DFT results

Crystal; Symmetry; System; Theory; Result; measured
Ag1 Al1 Cd2 Se4; #82; under an applied pressure of 2 GPa; DSH; calculated E_gap 2.3 eV; -
Cd1 Hg1 S1 Te1; #25; (001)-plane biaxial strain: +1.6%; r²SCAN+rVV10; "strain-induced change in total energy 1.700 meV per atom; mean in-plane normal stress in the tension-positive convention 0.568 GPa"; -
Ta2O5; Cmmm; -; PBEsol+D3(BJ)-ATM; volume per atom 14 Å3/atom; Ta2O5 (Pmmm): volume 12.73 Å³/atom (diffraction)
Mg1 Pd2 Ti1; #225; -; rSCAN; formation energy from the elements -0.6 eV atom⁻¹; -